DFT results

Formula	Space group	Case	Functional	Remark	Cell volume per atom [A^3/atom]	experimental value
MoSTe	R3m, rhombohedral	-	r2SCAN+D3(BJ)	-	21	-
BaCaAg2As2	P-3m1	+2% biaxial strain in the (11-20) plane	hybrid DFT (HSE06)	-	26	-
Nb3W5	Im-3m	-	PET-MAD-S 1.6 (machine-learned potential)	-	17	-
BAl3P2As2	Pmm2, orthorhombic	-	PET-OMat-S (machine-learned potential)	-	20	-
HfPdCoSi2	I-4m2, tetragonal	-	hybrid DFT (HSE06)	-	14	-
RbPbSbCl6	P312, trigonal	at 1.5 GPa	DFT (r2SCAN)	-	32	-
hexagonal InGaO3	-	-	hybrid DFT (HSE06)	-	11	volume 11.42 Å³/atom (diffraction)
Cs3Sc2AlSb3H3	R3, rhombohedral	-	DFT-PBEsol	-	31	-
Cu2CdGeSe3Te	Cm	+0.5% uniaxial strain along [010]	DFT (LDA)	-	23	-
CaCu3	R-3m	-	hybrid DFT (HSE06)	-	19	-
MoO2 (molybdenum dioxide)	Fm-3m, cubic	-	optB88-vdW	-	10	MoO2 (P21/c): volume 10.96 Å³/atom (diffraction)
Fe5Ni	P4/mmm, tetragonal	under uniaxial strain of +3% in the [001] direction	DFT (r2SCAN)	not the ground state	12	-
SnSe (tin monoselenide)	R-3m, rhombohedral	-	DFT (LDA)	-	27	SnSe (Fm-3m): volume 27.27 Å³/atom (diffraction)
MgY2Co2	Immm, orthorhombic	at 1.5 GPa	hybrid DFT (HSE06)	-	19	-
NbTi2InB	P4/mmm, tetragonal	-	AM05	-	16	-
VTaP2	P-3m1, trigonal	-	r2SCAN-L	-	15	-
SrPdSb	P-6m2, hexagonal	under uniaxial strain of +2% in the [1-100] direction	DFT (LDA)	-	26	-
V5Pd	Cmmm, orthorhombic	-	hybrid DFT (HSE06)	-	13	-
A15 Ta3Au	Pm-3n, cubic	biaxial ε∥ = -1%, (001) plane	hybrid DFT (HSE06)	-	17	unstrained Ta3Au (Pm-3n): volume 17.78 Å³/atom (diffraction)
VB2 (vanadium diboride)	R-3m, rhombohedral	under uniaxial strain of +0.8% in the [0001] direction	hybrid DFT (HSE06)	-	8	unstrained VB2 (P6/mmm): volume 7.82 Å³/atom (diffraction)
CuAu-ordered copper indium sulfide	P-4m2, tetragonal	-	r2SCAN+SOC	-	21	CuInS2 (I-42d): volume 21.04 Å³/atom (diffraction)
HfTiSe2Te2	Pm, monoclinic	biaxial ε∥ = +1%, (100) plane	rVV10	-	27	-
Hf4Mn	I4/m	-	DFT-PBEsol	-	19	-
AuSn2	I4/mcm, tetragonal	-	DFT-PBEsol	-	23	AuSn2 (Pbca): volume 23.88 Å³/atom (diffraction)